DFT results

elemental silver (space group Im3̄m); DFT-LDA; volume: 16.4 Å³ per atom; vs measured: Ag (Fm-3m): volume = 17.05 Å³/atom (293 K, diffraction)